DFT results

## Si DB with Si_2O backbonding near the HfO2/Si(001) interface, 0.6 Å into the Si from interface 2, the lower (001) face of Si against HfO2, total charge 0, reaction: Si-H + H′2 → Si-H′ + HH′
HSE06 results
remark: one path at one site in one model; the reactants have a lower arrangement; this method missed its lab check
forward barrier: 1.69 eV

## Ga substituting for Al at the Σ5 (210)[001] symmetric tilt grain boundary in fcc Al, one Ga atom per 0.18 nm² of boundary, pulled along its normal at 0 K with the lateral lattice held, 32-site bicrystal 4.0 Å across at its narrowest with boundaries 15 Å apart, strain counted from the clean bicrystal's length, tension positive
r²SCAN results
normal stress (at 12% strain): 6.5 GPa

## gaseous Hf(NEt2)3, name: tris(diethylamido)hafnium
ωB97M-V without VV10//ωB97X-D3(BJ) results
dipole moment: 0.77 D

## AlB2-type ScB2
PBEsol results
lattice constant a: 3.1253 Å
lattice constant c: 3.4863 Å
experiment: a = 3.142, c = 3.508 Å (single crystal, 213 K, single-crystal X-ray diffraction)